Simulation summary

1. hexagonal AlGaIn2O6 [P-6m2], -0.5% biaxial strain in the (0001) plane: MACE-MPA-0 (machine-learned potential) average volume per atom 11.6 Å^3/atom
2. rhombohedral Sn2Co3S2 [R-3m], spins ferromagnetic: GGA-PBE DOS within ~0.4 eV of E_F 0.493 states/eV per atom, degree of spin polarisation around E_F 27.78 %, maximum local spin moment 0.328 μB; vs expt.: Sn2Co3S2 (rhombohedral shandite-type kagome, R-3m): ordered moment = 0.269 μB (for Co, 2 K, neutron powder diffraction)
3. monoclinic KHAs2O6 [P21/c]: GGA-PBE shortest O–X distance (X in the first shell) 1.009 angstrom, longest O–neighbour distance in the first coordination sphere 1.930 angstrom
4. orthorhombic CrVRbO6 [Imma]: PET-OMat-S (machine-learned potential) (remark: without LO-TO splitting) highest phonon wavenumber at q = 0 (without LO–TO splitting) 782 1/cm
5. orthorhombic K4Cl3Br [Pmmm], +1.2% biaxial strain in the (010) plane: PET-MAD-S 1.6 (machine-learned potential) average volume per atom 28.4 Å^3/atom
6. cubic SnGeO4 [F-43m]: GGA-PBEsol average volume per atom 24.6 Å^3/atom
7. cubic Ti2BiKO6 [Fm-3m], on the lattice of KBiHf2O6: r2SCAN+SOC calculated electronic band gap 0.89 eV; vs expt.: unstrained K0.5Bi0.5TiO3 (alloy, P4mm): optical gap = 3.01 eV (ceramic, direct, (αhν)^2 plot, UV-visible Tauc plot)
8. monoclinic MnPSe3 [C2/m]: rev-vdW-DF2 maximum local spin moment 4.016 μB; vs expt.: MnPSe3 (R-3): ordered moment = 3.6 μB (for Mn, 1.5 K, neutron powder diffraction)